Compound & Symmetry & Functional & Estimated energy of Ce³⁺'s 5d-4f emission [eV] \\
\hline
strontium lanthanum scandium oxide SrLaScO$_{4}$ & Cmc2$_{1}$, No. 36 & an estimate of Ce³⁺'s light (PBEsol ΔSCF and a learned potential's force constants, scaled to measurement) & 2.67 \\
strontianite (SrCO$_{3}$) & - & an estimate of Ce³⁺'s light (PBEsol ΔSCF and a learned potential's force constants, scaled to measurement) & 3.36 \\
Ca$_{2}$PN$_{3}$ & Cmce, No. 64 & an estimate of Ce³⁺'s light (PBEsol ΔSCF and a learned potential's force constants, scaled to measurement) & 1.94 \\
cesium rubidium yttrium fluoride Cs$_{2}$RbYF$_{6}$ & Fm-3m, No. 225 & an estimate of Ce³⁺'s light (r2SCAN+U ΔSCF and a learned potential's force constants, scaled to measurement) & 3.62 \\